First-principles data

Crystal; Symmetry; System; Method; Result; experimental value
tetragonal Co8Ga; I4/mmm, No. 139; -; PBEsol; formation energy from the elements -0.1 eV/atom; -
Pd2PtHg2O8; C2/m; -; WC; theoretical bandgap energy 0.8 eV; -
orthorhombic AsIrTe; Pca21, No. 29; uniaxial strain ε = -1.5% along [010]; PBEsol; "onset of the high-absorption region (α ≥ 10/μm) 1.709 eV; reflectivity at 589 nm 51.99 %; optical constant n at 589 nm 5.811; extinction coefficient κ (λ = 589 nm) 1.424; optical constant n at 193 nm 1.449; extinction coefficient κ (λ = 193 nm) 2.567"; -
triclinic AlBrI2; P-1, No. 2; -; HSE06+D3; theoretical minimum direct band gap 4.311 eV; -
tetragonal CuHfRu2; P4/mmm, No. 123; at 12 GPa; LDA; density of states N(E) averaged over approximately EF ± 0.2 eV 1.040 states/eV per atom; -
monoclinic Cs3F6Rh; C2/m, No. 12; uniaxial strain ε = +1% along [010]; PBEsol; theoretical minimum direct band gap 2.051 eV; -
Mn2Fe3Ni5; P4/mmm; -; MACE-MPA-0 (machine-learned potential); compression modulus 136 GPa; -
monoclinic CaCd4Pd2Si2Sr; C2, No. 5; -; r2SCAN; "density ρ 6.442 g/cm3; average nearest-neighbor distance 2.686 Å; lattice parameter a 6.169 Å; unit-cell parameter b 11.46 Å; lattice parameter c 6.172 Å; conventional unit-cell parameter β 91.25 °"; -
monoclinic C14H10N2; P21/c, No. 14; at 0.5 GPa; rVV10; mean atomic volume 9 Å³ per atom; C14H10N2 (P21/c) at ambient pressure: volume = 9.51 Å³/atom (296 K, diffraction)
orthorhombic AlCuNiPt; Pmmm, No. 47; -; r2SCAN; formation energy from the elements -0.6 eV/atom; -
tetragonal AlRu5Ti4; P4/mmm, No. 123; uniaxial strain ε = +2.4% along [100]; vdW-DF-cx; density of states N(E) averaged over approximately EF ± 0.2 eV 0.259 states/eV per atom; -
tetragonal yttrium niobate; I41/a, No. 88; (001) biaxial strain, ε = +2%; HSE06; theoretical bandgap energy 5.4 eV; unstrained YNbO4 (C2/c): optical gap = 4.4 eV (luminescence excitation spectrum)